Computed values

We ran r²SCAN+rVV10 on AlNi4Y2Ge3 (No. 115) (-3% strain applied along the [100] axis) and found that its density of states within about 0.2 eV of the Fermi level is 0.605 states/eV per atom.
When Rh5Cr (No. 65) is calculated with DFT-r2SCAN, the density of states within about 0.2 eV of the Fermi level is 0.904 states/eV per atom, the spin polarisation near the Fermi level is 24.17 % and the largest spin moment on one atom is 2.539 μB.
We ran WC on Zn3CoLa (No. 221) (at p = 15 GPa) and found that its density of states within about 0.2 eV of the Fermi level is 0.749 states/eV per atom.
We ran DFT-r2SCAN on PtAg (R-3m) and found that its density of states within about 0.2 eV of the Fermi level is 0.618 states/eV per atom and its mean Fermi velocity is 5.850 10⁵ m/s.
When SrMg2InGe (I4mm) (at 4.5 GPa) is calculated with PBEsol+D3(BJ), the density of states within about 0.2 eV of the Fermi level is 0.264 states/eV per atom.
When Ga2Cd (No. 139) (in the InGa2 lattice) is calculated with DFT-HSE06 (remark: doubtful: it relaxed to a cell whose proportions differ from the given one's by over 8%), the density of states within about 0.2 eV of the Fermi level is 0.390 states/eV per atom, the mean Fermi velocity is 11.79 10⁵ m/s, the shear modulus (Hill average) is 5.69 GPa, the Young's modulus (Hill average) is 16.21 GPa, the elastic constant C11 is 43.86 GPa and the elastic constant C12 is 22.78 GPa.
We ran N12 on Hf4CN (No. 119) and found that its density of states within about 0.2 eV of the Fermi level is 0.394 states/eV per atom.
When HfFe4Ag (F-43m) is calculated with DFT-HSE06, the density of states within about 0.2 eV of the Fermi level is 0.454 states/eV per atom, the spin polarisation near the Fermi level is -0.92 %, the shear modulus (Hill average) is 73.43 GPa, the Young's modulus (Hill average) is 184.1 GPa, the elastic constant C11 is 207.1 GPa and the elastic constant C12 is 83.09 GPa.
When SnNiPt5Si2 (No. 119) is calculated with AM05, the density of states within about 0.2 eV of the Fermi level is 0.314 states/eV per atom.
We ran DFT-r2SCAN on WRhCoCu (F-43m) and found that its density of states within about 0.2 eV of the Fermi level is 0.618 states/eV per atom, its mean Fermi velocity is 2.493 10⁵ m/s and its spin polarisation near the Fermi level is 69.56 %.
When CrB-type scandium monosilicide (under biaxial strain of +2% in the (100) plane) is calculated with vdW-DF3-opt1, the density of states within about 0.2 eV of the Fermi level is 0.585 states/eV per atom and the mean Fermi velocity is 3.923 10⁵ m/s.
When Zr3Pd5 (P4/mmm) (+0.75% uniaxial strain along [110]) is calculated with DFT-PBEsol, the density of states within about 0.2 eV of the Fermi level is 0.539 states/eV per atom, the energy relative to the unstrained cell is 0.645 meV/atom and the uniaxial stress, positive in tension is 1.649 GPa.
We ran DFT (LDA) on Cu2Fe3Ir3 (No. 65) and found that its density of states within about 0.2 eV of the Fermi level is 0.976 states/eV per atom, its spin polarisation near the Fermi level is 5.35 % and its largest spin moment on one atom is 2.540 μB.
When V3B4 (Immm) is calculated with rSCAN, the density of states within about 0.2 eV of the Fermi level is 0.390 states/eV per atom.
We ran DFT-r2SCAN on Mo2Si (P-31m) and found that its density of states within about 0.2 eV of the Fermi level is 0.425 states/eV per atom.
We ran DFT-r2SCAN on Au3AsSe4 (No. 215) and found that its density of states within about 0.2 eV of the Fermi level is 0.531 states/eV per atom.
We ran DFT-PBEsol on HfMo8 (I4/mmm) and found that its density of states within about 0.2 eV of the Fermi level is 0.522 states/eV per atom, its shear modulus (Hill average) is 113.6 GPa, its Young's modulus (Hill average) is 296.3 GPa, its elastic constant C11 is 438.4 GPa, its elastic constant C12 is 159.8 GPa and its elastic constant C13 is 154.5 GPa.
We ran rev-vdW-DF2 on SnSiTe3 (No. 162) (under biaxial strain of -0.75% in the (0001) plane) and found that its density of states within about 0.2 eV of the Fermi level is 0.402 states/eV per atom, its energy relative to the unstrained cell is 0.756 meV/atom and its mean in-plane stress, positive in tension is -0.501 GPa.
We ran DFT-HSE06 on Cu5Ru (No. 123) and found that its density of states within about 0.2 eV of the Fermi level is 0.357 states/eV per atom.
When CuNa2SbS4 (No. 38) (under biaxial strain of -3% in the (001) plane) is calculated with DFT-r2SCAN (remark: doubtful), the density of states within about 0.2 eV of the Fermi level is 0.616 states/eV per atom and the energy relative to the unstrained cell is 6.570 meV/atom.
When Ga2ZnPtBa (No. 119) is calculated with r²SCAN+rVV10, the density of states within about 0.2 eV of the Fermi level is 0.541 states/eV per atom.
We ran DFT-PBEsol on Ni3Co5Pt2 (No. 156) (at p = 10 GPa) and found that its density of states within about 0.2 eV of the Fermi level is 1.027 states/eV per atom, its spin polarisation near the Fermi level is -67.51 % and its largest spin moment on one atom is 1.794 μB.
We ran optB88-vdW on AlVCu (No. 107) and found that its density of states within about 0.2 eV of the Fermi level is 0.544 states/eV per atom and its mean Fermi velocity is 3.295 10⁵ m/s.
In the lab, Fe2Zr (Fd-3m) shows an ordered moment of 2.11 μB (for Fe, leaving out a diffuse negative magnetisation, at 4.2 K, by polarised neutron diffraction, on a single crystal). We ran DFT-r2SCAN on cubic Laves phase Fe2Zr and found that its density of states within about 0.2 eV of the Fermi level is 0.536 states/eV per atom, its spin polarisation near the Fermi level is 0.34 % and its largest spin moment on one atom is 2.249 μB.